DFT results

Measurements on LiF (Fm-3m) find a band gap of 13.7 eV (single crystal, direct). With HSE06 hybrid DFT, we obtain for LiF a calculated widest gap near the Fermi level of 11.12 eV and a calculated gap between filled and empty levels of 11.12 eV.

Calculations on a gallium atom occupying a titanium lattice site in Ti3Si3N8 in P-6 (1 in 6) with DFT-LDA (remark: doubtful: the moment doesn't fit the electron count, so bands are partly filled on this k-mesh) yield a calculated widest gap near the Fermi level of 1.760 eV and a calculated gap between filled and empty levels of 0.000 eV.

Calculations on ordered Cd0.5Mg0.5O in P3m1 with mBJ yield a calculated widest gap near the Fermi level of 2.449 eV and a calculated gap between filled and empty levels of 2.449 eV.

With HSE06@PBE, we obtain for Cs2NaInF6 in Fm-3m a calculated widest gap near the Fermi level of 7.490 eV and a calculated gap between filled and empty levels of 7.490 eV.

Experimentally, undoped ZrSiO4 (body-centred tetragonal, I41/amd) has a band gap of 6.5 eV (approximate experimental value). With HSE06@PBE, we obtain for a neutral oxygen vacancy in ZrSiO4 in I4_1/amd (36-atom cell) a calculated widest gap near the Fermi level of 4.019 eV and a calculated gap between filled and empty levels of 4.019 eV.

Calculations on In substituting for Ti in HfTiS4 in P3m1 (1 in 4) with rev-vdW-DF2 yield a calculated widest gap near the Fermi level of 0.378 eV and a calculated gap between filled and empty levels of 0.000 eV.

With PBE0, we obtain for a platinum atom occupying a chromium lattice site in CrNaSe2 in R-3m (25% Pt) (remark: doubtful: the moment doesn't fit the electron count, so bands are partly filled on this k-mesh) a calculated widest gap near the Fermi level of 0.536 eV, a calculated gap between filled and empty levels of 0.000 eV, a net spin moment of the cell of 8.75 μB and a largest spin moment on one atom of 3.116 μB.

In the lab, Ga0.75Al0.25As (alloy, F-43m) shows a band gap of 1.81 eV (film, 300 K, direct, reflectivity). With DFT (PBEsol), we obtain for ordered Ga0.75Al0.25As in Cm a calculated widest gap near the Fermi level of 0.697 eV and a calculated gap between filled and empty levels of 0.697 eV.

With DFT (PBE), we obtain for a nitrogen atom occupying a sulfur lattice site in SnPbSSe in R3m (14.3% N) a calculated widest gap near the Fermi level of 0.269 eV and a calculated gap between filled and empty levels of 0.000 eV.

In the lab, In0.5Al0.5N (alloy, wurtzite, P63mc) shows an optical gap of 2.56 eV (film, sputtered on sapphire, degenerate n-type 10^20-10^21 cm-3, Burstein-Moss shifted). With HSE06+D4, we obtain for a neutral indium vacancy (site 3 of 3) in ordered In0.5Al0.5N in Cm (36-atom cell) (remark: doubtful) a calculated widest gap near the Fermi level of 0.285 eV.

With DFT (PBE), we obtain for a neutral nitrogen vacancy (next to 6 Ga) in Ga2AlScN4 in R3m (under +0.8% of biaxial strain in the (0001) plane, 32-atom cell) a calculated widest gap near the Fermi level of 0.523 eV and a calculated gap between filled and empty levels of 0.000 eV.

Measurements on SiO2 (P42/mnm) find an optical gap of 8.75 eV (single crystal, 290 K, optical absorption threshold). With HSE06@PBE, we obtain for rutile-type SiO2 a calculated widest gap near the Fermi level of 7.540 eV and a calculated gap between filled and empty levels of 7.540 eV.

With optB88-vdW, we obtain for Al7GaAs4Sb4 in Cm a calculated widest gap near the Fermi level of 0.527 eV and a calculated gap between filled and empty levels of 0.527 eV.

Measurements on RhCuO2 (R-3m) find an optical gap of 1.9 eV (roughly, at an unstated temperature, by diffuse reflectance, on a powder). Calculations on 3R-RhCuO2 with mBJ yield a calculated widest gap near the Fermi level of 1.176 eV and a calculated gap between filled and empty levels of 1.176 eV.

With DFT (PBEsol), we obtain for a nickel atom occupying a copper lattice site in CuNaO in I4/mmm (1 in 12) a calculated widest gap near the Fermi level of 0.722 eV and a calculated gap between filled and empty levels of 0.104 eV.

Calculations on a chlorine atom occupying a tellurium lattice site (site 2 of 2) in K9Te3H2F in P-3m1 (1 in 6) with DFT (PBEsol) yield a calculated widest gap near the Fermi level of 1.969 eV and a calculated gap between filled and empty levels of 0.587 eV.

In experiments on unstrained MoSe2 (2H, P63/mmc), the band gap is 1.1 eV (bulk, indirect). With HSE06@PBE, we obtain for 2H-MoSe2 (under +3.6% of biaxial strain in the (0001) plane) a calculated widest gap near the Fermi level of 1.134 eV and a calculated gap between filled and empty levels of 1.134 eV.

With DFT-LDA, we obtain for a neutral oxygen vacancy (4-fold site) in sodalite-type Al6Ca4O13 (46-atom cell) a calculated widest gap near the Fermi level of 2.652 eV and a calculated gap between filled and empty levels of 1.300 eV.

As measured, CrCuS2 (R3m) has a band gap of 0.83 eV (nanostructure, UV-vis-NIR absorption). Calculations on a chlorine atom occupying a sulfur lattice site (6-fold site) in CrCuS2 in R3m (1 in 14) with WC (remark: doubtful: the moment doesn't fit the electron count, so bands are partly filled on this k-mesh) yield a calculated widest gap near the Fermi level of 0.427 eV and a calculated gap between filled and empty levels of 0.000 eV.

Calculations on an arsenic atom occupying a tellurium lattice site (site 5 of 6) in ordered Mg0.5Zn0.5Te in P3m1 (16.7% As) with PBE+D3(BJ) yield a calculated widest gap near the Fermi level of 0.997 eV and a calculated gap between filled and empty levels of 0.000 eV.

In the lab, undoped FeNbSb (F-43m) shows a band gap of 0.51 eV (at an unstated temperature, from high-temperature transport measurements). With DFT (PBEsol), we obtain for a lead atom occupying an antimony lattice site in half-Heusler FeNbSb (1 in 8) a calculated widest gap near the Fermi level of 0.489 eV and a calculated gap between filled and empty levels of 0.000 eV.

With HSE03, we obtain for a palladium atom occupying a lithium lattice site in Ag3LiI4 in P-43m (1 in 4) a calculated widest gap near the Fermi level of 1.337 eV, a calculated gap between filled and empty levels of 0.775 eV and a largest spin moment on one atom of 0.633 μB.

Measurements on undoped Si3N4 (cubic spinel, Fd-3m) find a band gap of 4.8 eV (powder, soft X-ray absorption and emission spectroscopy). Calculations on a neutral Si vacancy (4-fold site) in gamma-Si3N4 in Fd-3m (28-atom cell) with DFT-LDA yield a calculated widest gap near the Fermi level of 1.987 eV and a calculated gap between filled and empty levels of 0.557 eV.

With DFT-LDA, we obtain for Al2PAs in P3m1 a calculated widest gap near the Fermi level of 1.309 eV and a calculated gap between filled and empty levels of 1.309 eV.

Calculations on a neutral Pt vacancy in Cs2PtCl3F3 in Fmm2 (36-atom cell) with PBE0 (remark: doubtful: the cell's symmetry or starting geometry may have kept it from a lower structure) yield a calculated widest gap near the Fermi level of 3.469 eV and a calculated gap between filled and empty levels of 3.469 eV.

With HSE06 hybrid DFT, we obtain for a lead atom occupying an indium lattice site in a sheet of GaInSSe (1 in 9) a calculated widest gap near the Fermi level of 1.351 eV, a calculated gap between filled and empty levels of 0.629 eV and a largest spin moment on one atom of 0.192 μB.

Calculations on a neutral W-on-Mo antisite (next to 3 Se and 3 Te) in W2Mo2Se7Te in P3m1 (36-atom cell) with HSE06@PBE yield a calculated widest gap near the Fermi level of 1.105 eV and a calculated gap between filled and empty levels of 1.105 eV.

Calculations on ZrHfSi2O8 in I-4m2 with PBE0@PBE yield a calculated widest gap near the Fermi level of 7.563 eV and a calculated gap between filled and empty levels of 7.563 eV.

When undoped InGaO3 (β-Ga2O3 type, C2/m) is measured, the band gap is 3.3 eV (approximate). With PBE+D3(BJ), we obtain for a neutral O vacancy (site 2 of 6) in InGaO3 in Cm (30-atom cell) a calculated widest gap near the Fermi level of 1.901 eV and a calculated gap between filled and empty levels of 1.901 eV.

Calculations on neutral antisite chlorine on the bromine sublattice in K3Cl2Br in P-3m1 (36-atom cell) with HSE06@PBE yield a calculated widest gap near the Fermi level of 5.677 eV and a calculated gap between filled and empty levels of 5.677 eV.

Measurements on Hf0.5Ti0.5O2 (orthorhombic, Pbcn) find an optical gap of 3.42 eV (film, annealed, indirect allowed transition, XPS Hf:Ti 0.38:0.62, optical absorption). Calculations on neutral antisite hafnium on the titanium sublattice in ordered Hf0.5Ti0.5O2 in P2_12_12 (24-atom cell) with SCAN yield a calculated widest gap near the Fermi level of 3.329 eV and a calculated gap between filled and empty levels of 3.329 eV.

In the lab, Ga2AlN3 (alloy, P63mc) shows a band gap of 4.09 eV (film, photoluminescence peak). Calculations on Sn substituting for Ga in Ga2AlN3 in Imm2 (5.56% Sn) with r2SCAN+rVV10 yield a calculated widest gap near the Fermi level of 2.607 eV and a calculated gap between filled and empty levels of 0.000 eV.